With PET-OMat-S+D3(BJ) (machine-learned potential), we obtain for AgLiTa2O6 [Cmmm] a volume per atom of 11.9 Å³ per atom.
With PBEsol, we obtain for Ir2PtNiSi4 [Pm, no. 6] ((100) plane strained biaxially by -3%) a volume per atom of 13.4 Å³ per atom.
With PET-MAD-S 1.6+D3(BJ) (machine-learned potential), we obtain for LiAlF4 [R-3m] a volume per atom of 9.4 Å³ per atom.
With LDA, we obtain for OsIrS4 [P2/m, no. 10] (at p = 1 GPa) a volume per atom of 16.1 Å³ per atom.
With PBEsol, we obtain for GdAgGe [P-62m] (+0.8% biaxial strain in the (0001) plane) a volume per atom of 20.5 Å³ per atom. When unstrained GdAgGe (P-62m) is measured, the volume is 20.92 Å³/atom (diffraction).
With MS2, we obtain for AlN [F-43m, no. 216] (at p = 3 GPa) a volume per atom of 10.3 Å³ per atom. Experimentally, AlN (P63mc) at ambient pressure has a volume of 10.43 Å³/atom (diffraction).
Calculations on ScGaTa2O8 [Imm2, no. 44] with SevenNet-0 (machine-learned potential) yield a volume per atom of 11.7 Å³ per atom.
With PBE, we obtain for Li4WO4 [I4/m, no. 87] a volume per atom of 10.5 Å³ per atom.
With GFN1-xTB (tight binding), we obtain for Ga4P2AsSb [Cm, no. 8] a volume per atom of 24.3 Å³ per atom.
Calculations on tetragonal perovskite BaTiO3 with rev-vdW-DF2 yield a volume per atom of 13.1 Å³ per atom. Measurements on BaTiO3 (P4mm) find a volume of 12.81 Å³/atom (298 K, diffraction).
With PET-OMat-S+D3(BJ) (machine-learned potential), we obtain for W2S3Te [Pmc21] (-3.6% uniaxial strain along [100]) a volume per atom of 19.0 Å³ per atom.
Calculations on CdZnSeTe [Pmm2, no. 25] ((001) plane strained biaxially by -1%) with PET-MAD-S 1.6 (machine-learned potential) yield a volume per atom of 28.4 Å³ per atom.
With PBE, we obtain for HfTi3O8 [P-4m2] a volume per atom of 12.3 Å³ per atom.
With WC, we obtain for Hf4Al2CN [P-3m1] a volume per atom of 15.9 Å³ per atom.
With PBE, we obtain for Y2Ni12As7 [P-6, no. 174] a volume per atom of 13.9 Å³ per atom.
Calculations on Fe3Co2Pd [P4/mmm] with revTPSS yield a volume per atom of 11.8 Å³ per atom.
Calculations on SnGeSi2O8 [Immm, no. 71] with r²SCAN yield a volume per atom of 9.2 Å³ per atom.
Calculations on Ni6GeSi5 [Pmm2, no. 25] ((001) plane strained biaxially by -3.6%) with GFN1-xTB (tight binding) (remark: doubtful: it relaxed to a cell whose proportions differ from the given one's by over 8%) yield a volume per atom of 12.8 Å³ per atom.
Calculations on Au2CuSn3 [P-3m1, no. 164] (under uniaxial strain of +1.5% in the [0001] direction) with PET-OMat-S (machine-learned potential) yield a volume per atom of 22.5 Å³ per atom.
Calculations on GeHfO3 [Amm2, no. 38] with r²SCAN yield a volume per atom of 13.7 Å³ per atom.
With MACE-MPA-0 (machine-learned potential), we obtain for SbTaN2O [Fmmm, no. 69] a volume per atom of 13.2 Å³ per atom.
With MACE-MPA-0 (machine-learned potential), we obtain for Ba3Ti2SnO9 [Cmmm, no. 65] ((001) plane strained biaxially by +1%) a volume per atom of 13.7 Å³ per atom.
With PBEsol, we obtain for NaMgHBr2 [Pmmm, no. 47] a volume per atom of 20.8 Å³ per atom.
With PET-OMat-S (machine-learned potential), we obtain for ZrSiGe2 [P3m1, no. 156] a volume per atom of 25.1 Å³ per atom.